First-principles data

GGA-PBEsol predicts that ScAs [P63/mmc] has a mean atomic volume of 20.5 Å^3/atom. Experimentally, ScAs (Fm-3m) has a volume of 20.39 Å³/atom (diffraction).
r²SCAN gives the scandium gallium oxide ScGaO3 [C2/c, monoclinic] a mean atomic volume of 11.9 Å^3/atom.
rev-vdW-DF2 predicts that gray Se (ε_[11-20] = +1.5%, uniaxial) has a mean atomic volume of 25.4 Å^3/atom. In the lab, unstrained Se (P3121) shows a volume of 26.10 Å³/atom (diffraction).
r2SCAN+D3(BJ) predicts that the niobium tin sulfide Nb2Sn3S10 [C2/m, monoclinic] has a mean atomic volume of 22.4 Å^3/atom.
r²SCAN gives Nb4InGaC2 [P-6m2] a mean atomic volume of 15.1 Å^3/atom.
MS1 predicts that intermetallic FeAlSn [I4mm, tetragonal] has a mean atomic volume of 15.5 Å^3/atom.
r²SCAN gives Pt5PdGe3 [Amm2] a mean atomic volume of 15.4 Å^3/atom.
HSE predicts that Mg5TeSe4 [Immm] has a mean atomic volume of 21.5 Å^3/atom.